First-principles data

* Li3Nd2BiTe2O12 (space group I4_1/acd): r²SCAN volume 12.5 Å³/atom
* HfV2O7 (space group R-3): r2SCAN+U+rVV10 volume 16.5 Å³/atom; vs lab value: HfV2O7 (Pa-3): volume = 16.77 Å³/atom (diffraction)